Simulation summary

At the DFT-PBE level, LiAsO2 [R-3m] shows a Debye temperature from elastic constants of 483.4 K. At the DFT-PBE level, PbYPO [P4/mmm] shows a Debye temperature from elastic constants of 296.1 K. At the DFT-PBEsol level, WThB4 [Cmmm] shows a Debye temperature from elastic constants of 624.3 K. According to DFT-PBE, AlNbO4 [I41/a] has a Debye temperature from elastic constants of 522.5 K and a directional harmonic mean hole mass ⟨1/mh*⟩⁻¹ of 1.046 m_e. At the DFT (r2SCAN) level, TiSi2-type Al2Ru shows a Debye temperature from elastic constants of 591.8 K. As measured, it has a Debye temperature of 520 K (orthorhombic TiSi2 type, ceramic, from elastic constants, ultrasonic pulse echo). At the revPBE level, Al2CoRu [P4/mmm] shows a Debye temperature from elastic constants of 555.5 K. At the GFN1-xTB (tight binding) level, Ga5P2As2Sb [Imm2] shows a Debye temperature from elastic constants of 288.1 K. According to DFT-PBE, Mg3P2 [P-3m1] has a Debye temperature from elastic constants of 435.6 K. According to SevenNet-l3i5 (machine-learned potential), Cd2SeTe [R3m] has a Debye temperature from elastic constants of 158.9 K. According to DFT-PBE, TiTaC2 [P4/mmm] has a Debye temperature from elastic constants of 703.3 K. At the DFT-PBE level, NbTaN2 [Pmm2] shows a Debye temperature from elastic constants of 659.8 K. At the DFT-PBEsol level, MgGeNAs [P3m1] shows a Debye temperature from elastic constants of 357.1 K. At the DFT (r2SCAN) level, hcp Cu shows a Debye temperature from elastic constants of 367.8 K. Experiment gives Cu (fcc, Fm-3m) a Debye temperature of 315 K (mean value). According to PET-OMAD-S (machine-learned potential), Sc4Y3N7 [Cm] has a Debye temperature from elastic constants of 725.6 K. According to DFT-PBEsol, Mg5Zn2O7 [R-3m] has a Debye temperature from elastic constants of 734.6 K. At the DFT-PBEsol level, hexagonal diamond Sn [P63/mmc] shows a Debye temperature from elastic constants of 204.1 K. When Sn (white, I41/amd) is measured, the Debye temperature is 199 K (calorimetric, low-temperature limit).